{"compound": "Co₆PdNi", "space_group": "Pm, monoclinic", "system": "-1.5% biaxial strain parallel to (001)", "method": "EAM (force field)", "volume [Å³/atom]": 11}
{"compound": "LiNbO3-type ZnSnO3", "space_group": "R3c", "method": "GGA-PBE", "volume [Å³/atom]": 12}
{"compound": "TiNb₃C₂N₂", "space_group": "R3m, rhombohedral", "method": "PET-OMat-S (machine-learned potential)", "volume [Å³/atom]": 11}
{"compound": "Ba4Y2ScGaSe10", "space_group": "Cm", "method": "PET-OMat-S (machine-learned potential)", "volume [Å³/atom]": 31}
{"compound": "RhFe", "space_group": "Cmmm, orthorhombic", "experimental value": "RhFe (Pm-3m): volume = 13.41 Å³/atom (diffraction)", "method": "PET-OMat-S (machine-learned potential)", "volume [Å³/atom]": 14}
{"compound": "AgAl", "space_group": "R3̄m, rhombohedral", "experimental value": "volume = 17.18 Å³/atom (diffraction)", "method": "EAM (force field)", "volume [Å³/atom]": 17}
{"compound": "Ni₂PCl", "space_group": "P4̄m2, tetragonal", "system": "+0.8% biaxial strain parallel to (110)", "method": "PET-OMat-S (machine-learned potential)", "volume [Å³/atom]": 16}
{"compound": "WAs", "space_group": "I4₁md, tetragonal", "method": "CHGNet 0.3.0 (machine-learned potential)", "volume [Å³/atom]": 16}
{"compound": "In4Te2SeS", "space_group": "P3m1", "method": "PBE+D3(BJ)", "volume [Å³/atom]": 32}
{"compound": "YAlN₂", "space_group": "P3m1, trigonal", "method": "GGA-PBE", "volume [Å³/atom]": 14}
{"compound": "ordered Sn₀.₃₇₅Ge₀.₀₆₂₅Si₀.₅₆₂₅", "space_group": "R3m, rhombohedral", "system": "-0.5% uniaxial deformation along [112̄0]", "method": "GFN1-xTB (tight binding)", "volume [Å³/atom]": 26}
{"compound": "HfRhGe", "space_group": "P-62m", "system": "+2.25% biaxial strain in the (0001) plane", "method": "GGA-PBEsol", "volume [Å³/atom]": 16}
{"compound": "In₃As₂Sb", "space_group": "P3m1, trigonal", "system": "-1.5% uniaxial deformation along [112̄0]", "method": "r²SCAN", "volume [Å³/atom]": 31}
{"compound": "AuCuSn2", "space_group": "P3m1", "system": "-1% uniaxial strain along [0001]", "method": "r²SCAN", "volume [Å³/atom]": 21}
{"compound": "B₃NP₂", "space_group": "Imm2, orthorhombic", "system": "+3% biaxial strain parallel to (100)", "method": "GFN1-xTB (tight binding)", "volume [Å³/atom]": 10}
{"compound": "W2S3Se", "space_group": "P3m1", "method": "GFN1-xTB (tight binding)", "volume [Å³/atom]": 17}
{"compound": "SrNiBi₄", "space_group": "Pmma, orthorhombic", "method": "GGA-PBE", "volume [Å³/atom]": 30}
{"compound": "Ta₄WTiC₆", "space_group": "C2/m, monoclinic", "system": "-2.4% biaxial strain parallel to (100)", "method": "GGA-PBE", "volume [Å³/atom]": 11}
{"compound": "titanium disilicide", "space_group": "Fm3̄m, cubic", "experimental value": "TiSi2 (Fddd): volume = 14.14 Å³/atom (diffraction)", "method": "DFT-LDA", "volume [Å³/atom]": 17}
{"compound": "Zn₆CN₂Te", "space_group": "Pmn2₁, orthorhombic", "method": "PET-MAD-S 1.6 (machine-learned potential)", "volume [Å³/atom]": 18}
{"compound": "LuIn2Bi2As", "space_group": "P-6m2", "system": "at 1 GPa", "method": "DFT-LDA", "volume [Å³/atom]": 34}
{"compound": "EuCaMn4P4", "space_group": "P2/m", "system": "+0.8% biaxial strain in the (001) plane", "method": "GGA-PBE", "volume [Å³/atom]": 17}
{"compound": "Li₄TeSeO₈", "space_group": "Amm2, orthorhombic", "method": "GGA-PBEsol", "volume [Å³/atom]": 11}
{"compound": "GaAlAsSb", "space_group": "R3m, rhombohedral", "method": "PET-OMAD-S (machine-learned potential)", "volume [Å³/atom]": 26}
{"compound": "MgTiAgTl", "space_group": "F-43m", "method": "PET-OMat-S (machine-learned potential)", "volume [Å³/atom]": 20}
{"compound": "Ba2GaNbO6", "space_group": "Pmm2", "method": "GGA-PBE", "volume [Å³/atom]": 14}
{"compound": "LuGa₂AlO₆", "space_group": "Cm, monoclinic", "method": "PET-OMAD-S (machine-learned potential)", "volume [Å³/atom]": 11}
{"compound": "MgCr₆Al₂GaAs₃", "space_group": "P6̄m2, hexagonal", "system": "-0.5% biaxial strain parallel to (0001)", "method": "PET-OMAD-S (machine-learned potential)", "volume [Å³/atom]": 14}
{"compound": "Zn5S4Se", "space_group": "R3m", "method": "GGA-PBE", "volume [Å³/atom]": 21}
{"compound": "ordered Ta₀.₂₅Nb₀.₇₅Sb", "space_group": "Pmm2, orthorhombic", "method": "GGA-PBE", "volume [Å³/atom]": 22}
{"compound": "ordered In₀.₅Al₁.₅O₃", "space_group": "R3̄, rhombohedral", "method": "GGA-PBEsol", "volume [Å³/atom]": 10}
{"compound": "N-phase sodium niobate", "experimental value": "volume = 11.93 Å³/atom (84 K, diffraction)", "method": "DFT-LDA", "volume [Å³/atom]": 12}